Simulation summary

HSE predicts that Cu2ZnGeSe4 [Pmn21] (+1.6% biaxial strain in the (100) plane) has a theoretical band gap of 0.89 eV. Experimentally, unstrained Cu2ZnGeSe4 (tetragonal) has a band gap of 1.63 eV.

r²SCAN gives C4H12Cl2CoN20 [No. 104] (at 4 GPa) a theoretical band gap of 1.82 eV.

HSE predicts that UPt2Ge2 [No. 129] has a theoretical band gap of 0.00 eV. Measurements on UPt2Ge2 (P4/nmm) find a band gap of 0 eV (CaBe2Ge2 type, a metal, no gap).

HSE gives FeCuGe [Cmcm] a theoretical band gap of 0.00 eV.

PBEsol+DMFT gives W2NiAl3 [No. 166] a theoretical band gap of 0.00 eV.

HSE gives Zr4NiSi4 [C2/m] a theoretical band gap of 0.00 eV.

HSE gives ScPb2TaO6 [I4/m] (at 6 GPa) a theoretical band gap of 3.36 eV.

PBEsol+D3(BJ) predicts that C8H12N4 [No. 2] (at 2 GPa) has a theoretical band gap of 2.76 eV.

DD-RSH-CAM gives Sr2Sc2O5 [No. 123] (uniaxial strain ∥ [100]: -1%) a theoretical band gap of 4.82 eV.

HSE gives AgBC4As4 [No. 215] a theoretical band gap of 3.53 eV.

HSE gives YTaN2O [No. 46] a theoretical band gap of 1.93 eV. Measurements on YTaN2O (alloy, Pnma) find a band gap of 2.1 eV (diffuse reflectance).

r²SCAN gives Ti2HfMoC4 [No. 12] (ε_biax = +1.5% in the (001) plane, all other strains zero) a theoretical band gap of 0.00 eV.

HSE predicts that Sr4Pd8Bi3Sb [No. 42] (ε_biax = +3% in the (010) plane, all other strains zero) has a theoretical band gap of 0.00 eV.

HSE predicts that SiGe [No. 160] has a theoretical band gap of 1.06 eV. In the lab, Si0.5Ge0.5 (alloy, amorphous) shows an optical gap of 1.43 eV (film, hydrogenated a-Si,Ge:H, about 50 at.% Ge, magnetron sputtered, Tauc plot).

DFT-LDA gives rhombohedral Ba2BiTaO6 (uniaxial strain ∥ [11-20]: -1.6%) (remark: doubtful: the cells may differ in a second way, such as a distortion that only some of them made, so their differences needn't come from the stated change) a theoretical band gap of 2.29 eV. Experiment gives Ba2BiTaO6 (R-3) a band gap of 3.2 eV (film, 40 nm, optical absorption).

MS-PBEl predicts that PbSn4HgSe6 [P2/m] has a theoretical band gap of 0.00 eV.

OFR2 gives C23H25NO4 [No. 2] (at 2 GPa) a theoretical band gap of 1.87 eV.

LAK predicts that NbMo3CN3 [No. 156] (+0.8% equibiaxial strain in (0001)) has a theoretical band gap of 0.00 eV.

HSE gives Ni2CuSn4 [No. 166] a theoretical band gap of 0.00 eV.

DFT-LDA gives BaSrSc4O8 [No. 1] a theoretical band gap of 3.59 eV.

HSE predicts that Na2LiSbTe4 [No. 82] has a theoretical band gap of 0.82 eV.

HSE gives Co4Ga [No. 87] (-1.2% equibiaxial strain in (001)) a theoretical band gap of 0.00 eV.

HSE predicts that Fe5Ni6Ge [No. 12] has a theoretical band gap of 0.00 eV.

HSE gives Pt2NiAl3 [No. 123] a theoretical band gap of 0.00 eV.

SCAN0 predicts that tetragonal CaTiO3 [I4/mcm] (-2.25% uniaxial strain along [001], other dimensions held) has a theoretical band gap of 4.95 eV. In experiments on unstrained CaTiO3 (perovskite, Pnma), the band gap is 3.5 eV (approximate).

HSE predicts that Pb2SnHg2Se5 [No. 107] has a theoretical band gap of 0.00 eV.

r2SCAN+SOC gives AgCuCd4 [No. 12] (lattice parameters set to AgCuZn4 values) a theoretical band gap of 0.00 eV.

GW (G₀W₀@PBE) gives Ag6AsPO8 [No. 146] (-4.5% equibiaxial strain in (10-10)) (remark: doubtful: the cells may differ in a second way, such as a distortion that only some of them made, so their differences needn't come from the stated change) a theoretical band gap of 1.18 eV.

rev-vdW-DF2 predicts that NdS3 [No. 63] has a theoretical band gap of 0.00 eV.

HSE gives Mg2HgZnSeTe3 [No. 25] a theoretical band gap of 1.77 eV.

HSE gives W3InO9 [No. 183] a theoretical band gap of 0.00 eV.

HSE06+D3 predicts that SBr3 [No. 8] has a theoretical band gap of 2.28 eV.